DFT results

BaPdCuSb2 (#129); r²SCAN+SOC; calculated band gap: 0.0 eV
NaAcPo2 (R-3m), (11-20) surface, 12.0 Å film; HSEsol; calculated band gap: 1.6 eV
CaInF6 (#225), (0 0 1) slab, 17.2 Å thick layer; HSE06; calculated band gap: 0.0 eV
MgZn2O3 (#20), (1 1 0) slab, 12.9 Å thick layer; HISS; calculated band gap: 3.8 eV [experiment: MgZn2O3 (alloy, P63mc): band gap = 3.99 eV (film, optical transmission)]